{"compound": "Ba3Cu2Fe2O5Se2", "space_group": "#69", "method": "r2SCAN+rVV10", "remark": "not the ground state; doubtful: the run may have ended in a false, metastable or unconverged electronic or spin state", "density of states N(E) averaged over approximately EF ± 0.4 eV [states/eV per atom]": 0.270, "spin polarisation near the Fermi level [%]": -44.58, "largest atomic spin magnetic moment [μB]": 3.802}
{"compound": "Zr4NbZn3", "space_group": "#123", "system": "Ta incorporated on the Nb sublattice, 1 in 4", "method": "HSE06 hybrid DFT", "density of states N(E) averaged over approximately EF ± 0.4 eV [states/eV per atom]": 0.669}
{"compound": "TiV3In2C2", "space_group": "#156", "system": "Ta incorporated on the Ti sublattice, 1 in 4", "method": "HSE06 hybrid DFT", "density of states N(E) averaged over approximately EF ± 0.4 eV [states/eV per atom]": 0.426}
{"compound": "Ba3Mg3In2Ge", "space_group": "P-62m", "method": "HSE06 hybrid DFT", "theoretical Eg [eV]": 0.0}
{"compound": "GaAlSe3", "space_group": "#36", "method": "rVV10", "K0 [GPa]": 38}
{"compound": "NiAs-type palladium monotelluride(10-10) slab", "system": "10.8 Å film", "method": "r2SCAN+rVV10", "theoretical Eg [eV]": 0.0, "expt.": "bulk PdTe (P63/mmc): band gap = 0 eV (a metal, no gap)"}
{"compound": "BaMgSi(010) slab", "space_group": "#62", "system": "9.5 Å film", "method": "PBEsol+D3", "γ_surf [J/m^2]": 1.0}
{"compound": "Mg3SnSe4(100) slab", "space_group": "#121", "system": "12.3 Å film", "method": "HSE06 hybrid DFT", "E_vac − E_CBM [eV]": 5.1}